At the r2SCAN meta-GGA level, RuCuZn2 (Fm-3m) shows a ΔE$_{f}$ of -0.05 eV per atom.
According to HSE06 hybrid DFT, Ba$_{3}$Mn$_{3}$O$_{7}$ (Cc, No. 9) has a theoretical direct band gap of 2.54 eV.
According to r2SCAN+rVV10, MgBeS$_{2}$ (Pmn2$_{1}$, No. 31) has a ΔE$_{f}$ of -1.43 eV per atom.
According to r2SCAN+DMFT at 600 K with a fixed double counting, paramagnetic, Ti$_{4}$Cr$_{2}$AlC$_{5}$ (P6$_{3}$/mmc, No. 194) (double counting: fixed, bands: r2scan, kelvin: 600) has a DMFT-calculated electronic gap of the paramagnet of 0.0 eV, a largest long-lived local moment along one axis in paramagnetic DMFT of 0.75 μB and a largest unscreened (instantaneous) local moment along one axis within DMFT of 2.05 μB.
At the r2SCAN meta-GGA level, the (100) surface of rock-salt LaSe (Fm-3m) shows a surface energy σ of 0.54 J/m^2.
At the r2SCAN+rVV10 level, IrAsS3 (P2/m) shows a ΔE$_{f}$ of -0.36 eV per atom.
According to r2SCAN+rVV10, Fe3PS6 (Cm) has a stabilization energy of the most stable spin configuration found, collinear or not, relative to the trial's own configuration of 28.4 meV per magnetic atom, a noncollinear stabilization energy with the crystal structure held fixed of 12.7 meV per magnetic atom, a relative spin angle θ for the closest neighbors that are not collinear of 121 deg, a noncollinear stabilization energy relative to the most stable collinear configuration of 28.4 meV per magnetic atom, a stabilisation energy of non-coplanar magnetic order with respect to the lowest-energy planar or collinear order of 0.0 meV per magnetic atom and a net magnetization after relaxing the spin orientations of 0.00 T.
According to r2SCAN meta-GGA, LaMoN3 (Ama2) has a high-frequency dielectric constant ε$_{∞}$ (r2SCAN) of 9.26.
According to r2SCAN+rVV10, MnPt$_{2}$AsF$_{3}$ (P$\bar{1}$, No. 2) has a crystal density of 8.56 g/cm^3, a formation energy ΔE$_{cp}$ relative to the most competing phases of 76 meV atom⁻¹, a cohesive energy per atom of 4.76 eV per atom and a total DOS at the Fermi energy of 0.23 per eV per atom.
According to r2SCAN meta-GGA, VPd$_{6}$Tl (Fm$\bar{3}$m, No. 225) has a shear modulus μ of 50 GPa and a Young's modulus E of 135 GPa.
According to r2SCAN+rVV10, Cu$_{5}$Te$_{2}$F (P321, No. 150) has a crystal density of 6.82 g/cm^3, a formation energy ΔE$_{cp}$ relative to the most competing phases of 25 meV atom⁻¹, a cohesive energy per atom of 3.69 eV per atom and a total DOS at the Fermi energy of 0.04 per eV per atom.
At the r2SCAN meta-GGA level, K$_{3}$Ni$_{3}$GeTa$_{3}$O$_{17}$ (P3m1, No. 156) shows a volume per atom of 10.9 A^3/atom.
According to r2SCAN+U, LiFeP2O7 (P1) has a compression modulus of 81 GPa.
At the r2SCAN+rVV10 level, IrI₂Br₂ (P1̄) shows a crystal density of 6.18 g/cm^3, a formation energy ΔE$_{cp}$ relative to the most competing phases of 26 meV atom⁻¹ and a cohesive energy per atom of 2.93 eV per atom.
According to r2SCAN+U, CuBe4O5 (P-4m2) has a crystal density of 3.94 g/cm^3 and a formation energy ΔE$_{cp}$ relative to the most competing phases of 23 meV atom⁻¹.
At the r2SCAN meta-GGA level, tetragonal Nb$_{3}$Si shows a magnetic moment of 0.00 μ_B/atom.
According to a learned potential, harmonic, on a structure that the potential relaxed and DFT didn't, caesium perchlorate (P2/c, No. 13) has a MLIP-predicted lowest ω$_{opt}$(Γ) (< 0 if imaginary) of 20 cm^-1, a MLIP highest zone-center phonon frequency without the non-analytical correction of 1190 cm^-1, a phonon ω$_{min}$ over cell-doubling q (ML potential, < 0 if imaginary) of 22 cm^-1, a largest imaginary phonon frequency from a machine-learning potential (given as negative, 0 if none) of 0 cm^-1, a MLIP maximum phonon frequency of 1191 cm^-1 and an average phonon frequency from a machine-learning interatomic potential of 437 cm^-1.
According to r2SCAN+rVV10, ZrV2S5 (P21/m) (remark: the magnetic order is undecided) has a magnetic moment of 0.50 μ_B/atom.
According to r2SCAN meta-GGA, MnAu (P4/mmm, No. 123) has a ΔE$_{f}$ of -0.34 eV per atom.
At the r2SCAN+rVV10 level, InSnBSe$_{5}$ (P1, No. 1) shows a theoretical direct band gap of 0.51 eV.
At the r2SCAN+U level, NaVO2 (R-3m) shows a ΔE$_{f}$ of -2.35 eV per atom.
At the r2SCAN meta-GGA level, 1T-cobalt ditelluride shows a compression modulus of 45 GPa.
At the r2SCAN meta-GGA level, ordered In$_{0.25}$Al$_{0.75}$N (Pna2$_{1}$, No. 33) shows a crystal density of 4.55 g/cm^3, a formation energy ΔE$_{cp}$ relative to the most competing phases of 19 meV atom⁻¹ and a cohesive energy per atom of 5.27 eV per atom.
According to r2SCAN+U+rVV10, YFeAsO6 (P1) has a volume per atom of 11.7 A^3/atom.
According to r2SCAN meta-GGA, the (116) surface of YMn2B2 (I4/mmm) has a surface energy σ of 2.10 J/m^2.
According to r2SCAN+U+rVV10, Cu$_{2}$CoSbO$_{5}$ (Cm, No. 8) has a crystal density of 6.14 g/cm^3, a formation energy ΔE$_{cp}$ relative to the most competing phases of 127 meV atom⁻¹ and a total DOS at the Fermi energy of 0.08 per eV per atom.
At the r2SCAN+rVV10 level, the (110) Cs$_{12}$TiPb$_{5}$Sn$_{3}$S$_{4}$ surface (P1, No. 1) shows a surface energy σ of 0.19 J/m^2.
According to r2SCAN meta-GGA, HfMoRu (P4mm) has a ΔE$_{f}$ of -0.49 eV per atom.
According to r2SCAN meta-GGA, fluorite-type PtSn$_{2}$ has a volume per atom of 22.7 A^3/atom. As measured, PtSn2 (Fm-3m) has a volume of 22.19 Å³/atom (diffraction).
According to r2SCAN meta-GGA, YFe (I4$_{1}$/amd, No. 141) has a transport spin polarization for the optimal current direction of 2 %, a maximum altermagnetic spin splitting of 0.61 eV, an average AM spin splitting of 0.075 eV and an energy by which the lowest altermagnetic ordering is favored over its best non-AM competitor of 47.3 meV per magnetic atom.
At the r2SCAN meta-GGA level, the (103) PbZr$_{2}$O$_{2}$ surface (I4/mmm, No. 139) shows a work function φ of 3.82 eV.
According to r2SCAN meta-GGA, DyMn$_{2}$Co$_{3}$ (P6/mmm, No. 191) has a volume per atom of 14.9 A^3/atom.